Calculated properties

1. Y$_3$Co$_3$As$_4$ in I-43d: DFT-PBE a-axis length 9.040 Å
2. Ca$_2$Mn$_3$O$_8$ in C2/m: PBE+U a-axis length 11.09 Å, b-axis lattice constant 5.938 Å, lattice parameter c 5.025 Å, ∠(a, c) of the conventional cell 109.7 deg [observed: a = 11.023, b = 5.846, c = 4.943 Å (300 K, neutron powder diffraction, on the paper's own axes)]